Simulation summary

When TlHSe (I4mm, #107) (lattice fixed to that of CsHSe) is calculated with r2SCAN+rVV10, the average distance from each atom to its closest neighbor is 1.999 angstrom and the average of the 10 shortest interatomic distances from the Tl site is 3.641 angstrom.

As measured, Zr2Co (I4/mcm) has a = 6.36, c = 5.514 Å (303 K, powder XRD). We ran DFT (r2SCAN) on Zr2Co (I4/mcm) and found that its lattice parameter a is 6.295 angstrom, its unit-cell edge length c is 5.569 angstrom, its density is 7.266 g/cm³, its average distance from each atom to its closest neighbor is 2.707 angstrom and its mean nearest-neighbour (NN) distance of cobalt for a coordination number of 10 is 2.723 angstrom.

We ran PET-OMat-S (machine-learned potential) on Co₂PtNi (I4/mmm, #139) (biaxially strained by -3% in the (100) plane, cell otherwise fixed) and found that its energy difference ΔE with respect to the unstrained lattice is 18.64 meV per atom and its mean in-plane normal stress in the tension-positive convention is -8.229 GPa.

We ran N12 on CaMnF₆ (R-3m, #166) and found that its volume per atom is 11.4 Å^3/atom.